Calculations on a two-dimensional crystal of CoCl₂ (+2.4% biaxial strain in its plane) with HSE06 yield a computed band gap Eg of 4.29 eV.
Calculations on In2Au2SbAs2P (Pmm2) with TPSS yield an average DOS within approximately ±0.2 eV of the Fermi level of 0.400 states/eV per atom.
With PBEsol, we obtain for Sr₂CrVO₆ (P4/mmm) (remark: not the ground state) an average DOS within approximately ±0.2 eV of the Fermi level of 0.434 states/eV per atom, a spin polarization ratio near the Fermi energy of 39.43 % and a largest atomic spin magnetic moment of 1.554 μB.
Calculations on C (Fd-3m) (+1.2% biaxial strain in the (001) plane) with PBE yield an E_strained − E_unstrained of 5.683 meV atom⁻¹ and a mean in-plane normal stress in the tension-positive convention of 12.70 GPa.
With r2SCAN+rVV10, we obtain for a two-dimensional crystal of TiPtSTe₃ an average DOS within approximately ±0.2 eV of the Fermi level of 0.202 states/eV per atom.
Calculations on tetragonal PbTiO₃ (P4mm) (-0.75% biaxial strain in the (100) plane) with PBE0 yield a computed band gap Eg of 3.56 eV.
In experiments on SbInNi2O6 (R3), the ordered moment is 1.89 μB (for Ni, at 1.7 K, by neutron diffraction, on a powder). Calculations on SbInNi₂O₆ (R3) (+3% biaxial strain in the (0001) plane) with PBE+D2 yield a largest atomic spin magnetic moment of 1.430 μB.
Calculations on ordered In₀.₅Ga₀.₅Sb (P3m1) with PBEsol+D3 (remark: doubtful) yield a Voigt–Reuss–Hill shear modulus of 23.51 GPa, a Young's modulus E in the Hill approximation of 60.87 GPa, a second-order elastic constant C11 of 81.03 GPa, a second-order elastic constant C12 of 37.04 GPa, a second-order elastic constant C13 of 25.89 GPa and a second-order elastic constant C33 of 106.2 GPa.
With LDA, we obtain for Hf₂CS₂ (I4/mmm) an average volume per atom of 19.3 Å3/atom.
Calculations on TaNbC2 (R-3m) (+2.25% biaxial strain in the (0001) plane, other dimensions held) with LDA yield an average nearest-neighbor distance of 2.234 Å, a min. C–1NN distance of 2.229 Å and a longest C bond length in the first coordination shell of 2.250 Å.
As measured, LaNi5 (P6/mmm) has a formation enthalpy of -159.1 kJ/mol (298 K, HCl solution calorimetry). Calculations on CaCu5-type LaNi5 (P6/mmm) with LDA (remark: doubtful) yield a formation energy from the elements of -0.28 eV atom⁻¹.
Calculations on CaCl₂ (Fm-3m) (+3.38% shear strain between [110] and [001]) with SevenNet-0 (machine-learned potential) yield an E_strained − E_unstrained of 0.248 meV atom⁻¹ and a τ of 0.094 GPa.